{"compound": "orthorhombic dinickel silicide", "method": "DFT-PBEsol", "unit-cell edge length a [Å]": 4.907, "lattice parameter b [Å]": 3.703, "unit cell dimension c [Å]": 7.011, "ρ [g cm⁻³]": 7.585, "average nearest-neighbor distance [Å]": 2.302, "experiment": "a = 5.009 Å (powder, X-ray diffraction, on the paper's own axes), density = 7.4 g/cm³ (300 K)"}
{"compound": "NbTaCN", "space_group": "P3m1", "system": "-2.4% biaxial strain in the (11-20) plane", "method": "DFT-PBEsol", "unit-cell edge length a [Å]": 3.220, "unit cell dimension c [Å]": 5.711, "ρ [g cm⁻³]": 9.414, "average nearest-neighbor distance [Å]": 2.009, "shortest Nb–X distance (X in the first shell) [Å]": 2.019, "largest Nb–ligand distance in the first coordination shell [Å]": 2.108}
{"compound": "Mg2SrPAs", "space_group": "P4mm", "method": "DFT-r2SCAN", "unit-cell edge length a [Å]": 4.420, "unit cell dimension c [Å]": 6.934, "ρ [g cm⁻³]": 2.969, "average nearest-neighbor distance [Å]": 2.641}
{"compound": "manganese thiochromite", "space_group": "C2/m", "system": "+2.4% uniaxial strain along [010]", "method": "DFT-PBEsol", "unit-cell edge length a [Å]": 12.34, "lattice parameter b [Å]": 3.493, "unit cell dimension c [Å]": 5.903, "ρ [g cm⁻³]": 4.255, "average nearest-neighbor distance [Å]": 2.354, "shortest Mn–X distance (X in the first shell) [Å]": 2.412}